{"formula": "BaHfV2O7", "sg": "Imma", "xc": "PET-OMat-S (machine-learned potential)", "average volume per atom [Å³ per atom]": 13}
{"formula": "HfNbO4", "sg": "I41/amd", "case": "(100) plane strained biaxially by +0.75%", "xc": "DFT (PBE)", "average volume per atom [Å³ per atom]": 11}
{"formula": "LaThRu6B4", "sg": "P6/mmm", "case": "(10-10) plane strained biaxially by -2%", "xc": "r2SCAN meta-GGA", "average volume per atom [Å³ per atom]": 13}
{"formula": "YNbCoNi", "sg": "Amm2", "case": "pressurized to 6 GPa", "xc": "PET-MAD-S 1.6 (machine-learned potential)", "average volume per atom [Å³ per atom]": 16}
{"formula": "Tl3VSe4", "sg": "I-43m", "xc": "DFT-LDA", "average volume per atom [Å³ per atom]": 27}
{"formula": "WMoGeSi3", "sg": "Amm2", "xc": "r2SCAN meta-GGA", "average volume per atom [Å³ per atom]": 14}
{"formula": "clinopyroxene MgGeO3", "sg": "C2/c", "experimental value": "volume = 10.88 Å³/atom (293 K, diffraction)", "xc": "MACE-MPA-0 (machine-learned potential)", "average volume per atom [Å³ per atom]": 11}
{"formula": "TiTa3Mo4", "sg": "Cmm2", "case": "(010) plane strained biaxially by +0.5%", "xc": "EAM (force field)", "average volume per atom [Å³ per atom]": 17}